DFT results

## HgNa₄P₂ (R-3m)
r²SCAN+rVV10 results
volume: 25.7 Å³ per atom
measured: volume = 26.32 Å³/atom (diffraction)

## Ca4MgAg (P4/mmm)
r²SCAN results
heat of formation: -0.12 eV atom⁻¹

## MoCs₃Cl₆ (P-31c)
r²SCAN+U+rVV10 results
first-neighbor distance r(Mo–Cl): 2.49 Å
first-neighbor distance r(Cs–Cl): 3.38 Å

## NpUO₄ (R-3m)
r²SCAN+U results
U-site μ_spin magnitude (incl. SOC): 1.58 μ_B
Np-site μ_spin magnitude (incl. SOC): 2.59 μ_B
net spin magnetic moment including spin–orbit interaction: 4.76 μB per formula unit